Comparing methods with experiment: lattice constant c

HfCuSn (P63mc)
- calculated, r2SCAN: 6.431 Å
- expt.: 6.387 Å (polycrystal, powder X-ray diffraction)

Sb2Ge3O9 (P63/m)
- calculated, r²SCAN+D3(BJ): 9.576 Å
- expt.: 9.562 Å (diffraction)

UAsTe (P4/nmm)
- calculated, PBEsol: 8.632 Å
- expt.: 8.764 Å (diffraction)

La3AgSiSe7 (P63)
- calculated, r2SCAN: 6.1 Å
- expt.: 5.987 Å (hexagonal)

K2PtBr4 (P4/mmm)
- calculated, HSE06: 4.424 Å
- calculated, PBEsol: 4.339 Å
- calculated, r2SCAN: 4.334 Å
- calculated, PBE: 4.481 Å
- expt.: 4.326 Å (cell quoted from ICSD 6063)

Sc2CCl2 (R-3m)
- calculated, r²SCAN+D3(BJ): 26.48 Å
- expt.: 26.604 Å (3R)

DyBi2O4Br (P4/mmm)
- calculated, PBE: 9.37 Å
- expt.: 9.15 Å (diffraction)

Sr3SiO5 (P4/ncc)
- calculated, r2SCAN: 10.79 Å
- calculated, HSE06: 10.74 Å
- expt.: 10.76 Å (diffraction)
- expt.: 10.761 Å (diffraction)

CoCO3 (R-3c)
- calculated, PBEsol: 14.62 Å
- calculated, PBE: 15.04 Å
- calculated, LDA: 14.2 Å
- calculated, AM05: 14.71 Å
- calculated, revPBE: 15.32 Å
- calculated, r²SCAN+D4: 14.73 Å
- calculated, PBE0: 14.98 Å
- calculated, HSE06: 14.99 Å
- expt.: 15.08 Å (G0_1 type)
- expt.: 14.958 Å (calcite type (cobalticalcite), 299 K, X-ray diffraction)
- expt.: 14.979 Å (calcite structure, powder, 300 K, energy-dispersive XRD)

Nb5Cu4Si4 (I4/m)
- calculated, PBE: 3.612 Å
- calculated, r2SCAN: 3.593 Å
- expt.: 3.6 Å (tetragonal, X-ray diffraction)

SrO2 (I4/mmm)
- calculated, vdW-DF-cx: 6.667 Å
- calculated, AM05: 6.679 Å
- calculated, PBEsol: 6.616 Å
- calculated, r2SCAN: 6.674 Å
- calculated, HSE06: 6.701 Å
- calculated, PBE0: 6.688 Å
- calculated, PBE: 6.819 Å
- calculated, LDA: 6.463 Å
- expt.: 6.59 Å (CaC2 type)

Sr3Co2O4Cl2 (I4/mmm)
- calculated, r2SCAN: 22.65 Å
- expt.: 22.282 Å (298 K)

LuOF (R-3m)
- calculated, HSE06: 18.68 Å
- calculated, r2SCAN: 18.6 Å
- calculated, PBEsol: 18.56 Å
- expt.: 18.52 Å (rhombohedral, hexagonal axes)

CsSn2Cl5 (I4/mcm)
- calculated, r2SCAN: 15.17 Å
- calculated, PBE: 15.56 Å
- expt.: 14.882 Å (diffraction structure refinement)

PrTiGe (P4/nmm)
- calculated, PBEsol: 7.767 Å
- expt.: 7.913 Å (powder X-ray diffraction)
- expt.: 7.872 Å (diffraction)

Rh6BSn4 (P63/mmc)
- calculated, r2SCAN: 13.74 Å
- expt.: 13.675 Å (diffraction)